Calculated properties

## WO<sub>3</sub> (space group P6<sub>3</sub>, No. 173)
DFT-LDA results
volume: 11.7 Å³/atom
experiment: WO3 (P21/c): volume 13.24 Å³/atom (diffraction)

## anti-PbO-type CoSe
DFT (PBE) results
largest atomic moment: 0.07 μB
magnetisation: 0.03 T
size of the spin polarisation at Fermi level: 12 %
lead of parallel spins over the best other order: 1 meV per magnetic atom

## Cs<sub>2</sub>Ag<sub>2</sub>ZrTe<sub>4</sub> (space group C222, No. 21)
DFT (r2SCAN) results
remark: without LO-TO splitting
highest zone-center phonon: 228 cm-1

## CaMgSi (space group P4/nmm)
DFT (r2SCAN) results
magnetic moment: 0.00 μB/atom

## Y2MgSe4 (space group Fd-3m)
r²SCAN+rVV10 results
computed least direct gap: 1.77 eV

## PdPb<sub>2</sub> (space group I4/mcm, No. 140)
DFT (r2SCAN) results
share of sunlight that a flat surface absorbs: 29 %
plasmonic quality −ε1/ε2 at 532 nm: 0.54
reflectance at 532 nm: 65 %
transmittance of daylight through a film 10 nm thick: 20 %

## LaZnPO (space group P4/nmm, No. 129)
DFT (r2SCAN) results
formation energy: -2.09 eV/atom

## B2 AuCd (space group Pm-3m, No. 221)
DFT (r2SCAN) results
magnetic moment: 0.00 μB/atom

## Cs2PtI6 (space group I4/mmm)
r²SCAN+rVV10 results
density: 5.65 g/cm³
energy above competing phases: 56 meV/atom
cohesive energy: 2.74 eV/atom

## orthorhombic HfTi2ZnB4 (space group #47)
DFT (r2SCAN) results
volume: 10.7 Å³/atom

## CaMgZn<sub>4</sub> (space group F-43m, No. 216)
DFT (r2SCAN) results
width of the hyperbolic range of photon energy: 0.00 eV
chroma C*: 6
lightness L*: 89
redness a*: -3
yellowness b*: -5
least plasma energy over polarisations: 6.23 eV

## RbKBr6 (space group P2/m), gap: HSE06, wavelength: 589, thickness: 500
r²SCAN with spin-orbit coupling, by independent particles and with the shift to HSE06's gap, where absorption reaches 1 per μm results
remark: by direct transitions alone, 0.20 eV above the indirect gap
photon energy at which absorption reaches 1 per μm with spin-orbit coupling: 3.38 eV

## AsCl<sub>5</sub> (space group Pmmn, No. 59)
rev-vdW-DF2 results
magnetic moment: 0.00 μB/atom

## HgIn<sub>2</sub>Se<sub>2</sub> (space group P-3m1, No. 164)
r²SCAN+rVV10 results
density: 6.47 g/cm³
energy above competing phases: 40 meV/atom
cohesive energy: 2.77 eV/atom

## Pb<sub>4</sub>As<sub>3</sub> (space group R-3m, No. 166)
DFT (PBEsol) results
coherence length without defects: 2483 nm
product of λ and the phonons' mean square energy: 59 meV²
London penetration depth without defects: 50 nm
logarithmic mean energy of the phonons that couple: 8.5 meV

## Nb<sub>2</sub>Pd<sub>3</sub>S<sub>8</sub> (space group Pbam, No. 55)
DFT (r2SCAN) results
formation energy: -0.82 eV/atom